Formula & Space group & Case & Method & Remark & Result & experiment \\
\hline
rhombohedral LiIrO$_{2}$ & R$\bar{3}$m & - & BEEF-vdW & doubtful: the result may have an error that comes from the set-up or the analysis & lowest optical phonon at the zone centre (negative if imaginary) 172.2 cm⁻¹ & - \\
monoclinic Mg$_{2}$RhAl$_{2}$In & C2/m & - & BEEF-vdW & - & formation energy -0.3 eV per atom & - \\
In2Se & R-3m & - & r2SCAN meta-GGA & - & density of states within about 0.2 eV of the Fermi level 0.298 states/eV per atom & - \\
cubic TaTiW$_{2}$ & Fm$\bar{3}$m & - & LAK & - & computed band gap 0.0 eV & - \\
tetragonal Be$_{2}$SnGeP$_{4}$ & I$\bar{4}$ & under biaxial strain of -1.5% in the (001) plane, other dimensions fixed & PET-OMat-S+D3(BJ) (machine-learned potential) & without LO-TO splitting & highest zone-center phonon frequency 661 cm⁻¹ & - \\
hexagonal Ti$_{4}$CuInC$_{2}$ & P$\bar{6}$m2 & - & HSE06 hybrid DFT & - & density of states within about 0.2 eV of the Fermi level 0.567 states/eV per atom & - \\
tetragonal Sr$_{2}$CaGaN$_{3}$ & P4/mmm & [110]–[001] shear strain: +1.8% & r2SCAN0 & - & computed smallest direct gap 1.222 eV; energy relative to the unstrained cell 0.547 meV/atom; shear stress 0.529 GPa & - \\
hexagonal ZnMoN$_{2}$ & P6$_{3}$/mmc & biaxially strained by +1.5% in the (10$\bar{1}$0) plane & HSE06 hybrid DFT & - & lowest optical phonon at the zone centre (negative if imaginary) 56.29 cm⁻¹ & - \\
LaBiO2I2 & P4mm & - & rVV10 & - & elastic constant C13 19.32 GPa; elastic constant C33 30.68 GPa; elastic constant C44 12.08 GPa; Poisson's ratio (Hill average) 0.266 & - \\
AgCuAl & P-6m2 & - & r2SCAN meta-GGA & - & density 7.532 g/cm³; mean distance to the nearest neighbour 2.567 Å; lattice constant a 4.276 Å; lattice constant c 2.762 Å; mean distance from the Al site to its 3 nearest neighbours 2.469 Å & - \\
rhombohedral Co$_{4}$Sb$_{4}$TeSe$_{3}$ & R3 & - & DFT (PBEsol) & - & computed band gap 0.4 eV & - \\
rhombohedral BaCaTe$_{2}$ & R3m & - & RPA@r2SCAN & - & formation energy -1.9 eV per atom & - \\
tetragonal SnSSe & I4$_{1}$md & ε_[110] = +1%, uniaxial & r2SCAN meta-GGA & without LO-TO splitting & highest zone-center phonon frequency 304 cm⁻¹ & - \\
cubic MgY$_{3}$C & Pm$\bar{3}$m & ε_[110] = +3%, uniaxial & DFT (PBEsol) & - & computed band gap 0.0 eV & - \\
C2H3AgClN & P21/m & at 3 GPa & evGW0@PBEsol & - & computed smallest direct gap 5.373 eV & - \\
LaYO3 & P-3m1 & 2 + 2 superlattice & DFT (PBEsol) & - & volume 15 Å³ per atom & - \\
tetragonal Na$_{2}$BrF & P4/mmm & - & RPA@r2SCAN & doubtful: the cell and its end members may not have kept one structure & energy of mixing from NaF and NaBr in the Fm-3m structure 219.6 meV/atom & - \\
wurtzite InP & P63mc & +4.5% shear strain between [11-20] and [0001] & AM05 & without LO-TO splitting & highest zone-center phonon frequency 323 cm⁻¹ & unstrained InP (zincblende, F-43m): highest zone-centre phonon = 308.2 cm⁻¹ (4.2 K, quoted from earlier work) \\
MgCdHgTe3 & Cm & - & HSE06 hybrid DFT & - & computed band gap 1.5 eV & - \\
tetragonal Mg$_{2}$ScAl & P4/mmm & - & r2SCAN+SOC & - & density of states within about 0.2 eV of the Fermi level 0.518 states/eV per atom; mean Fermi velocity 5.714 10⁵ m/s & - \\
hexagonal HfVS$_{2}$Te$_{2}$ & P$\bar{6}$m2 & - & rVV10 & - & volume 24 Å³ per atom & - \\
Ag6N2O6SeS & R3 & - & DFT (PBEsol) & doubtful & static dielectric constant 9 & - \\
tetragonal Hf$_{2}$TiNbGe$_{2}$ & P$\bar{4}$m2 & - & DFT (PBEsol) & - & elastic constant C33 317.5 GPa; elastic constant C44 92.33 GPa; Drude plasma energy (mean over directions) 3.771 eV; Drude plasma energy (in the basal plane) 3.972 eV; Drude plasma energy (along c) 3.334 eV; resistivity times mean free path, ρλ (mean over directions) 15.29 10⁻¹⁶ Ω m² & - \\
orthorhombic SrAuGa$_{2}$Sn & Imm2 & - & DFT-LDA & - & volume 22 Å³ per atom & - \\
L12 MnPt$_{3}$ & - & - & DFT (PBEsol) & - & computed band gap 0.0 eV & - \\
orthorhombic Mg$_{3}$ZnO$_{4}$ & Cmmm & biaxially strained by -2% in the (001) plane & B3LYP & - & computed band gap 5.9 eV & - \\
Mg2La2Pd & I4/mmm & +3% biaxial strain in the (001) plane & HSEsol & - & computed band gap 0.0 eV & - \\
cubic AlNbO$_{4}$ & F$\bar{4}$3m & - & PBEsol+U & - & lowest optical phonon at the zone centre (negative if imaginary) 51.01 cm⁻¹; mean electronic relative permittivity 2.319; long-wavelength refractive index (mean over directions) 1.523; birefringence (extraordinary less ordinary index) 0.000 & - \\
tetragonal NiCo$_{2}$Pt & P4/mmm & - & HISS & - & lowest optical phonon at the zone centre (negative if imaginary) 149.5 cm⁻¹ & - \\
triclinic Hg$_{2}$SeS & P1 & - & MACE-MPA-0+D3(BJ) (machine-learned potential) & - & volume 25 Å³ per atom & - \\
FrKF2 & R-3m & - & revPBE0+SOC & - & computed smallest direct gap 7.842 eV & - \\
orthorhombic In$_{2}$Ga$_{2}$AsBi$_{3}$ & Pmm2 & - & N12 & - & density of states within about 0.2 eV of the Fermi level 0.134 states/eV per atom & - \\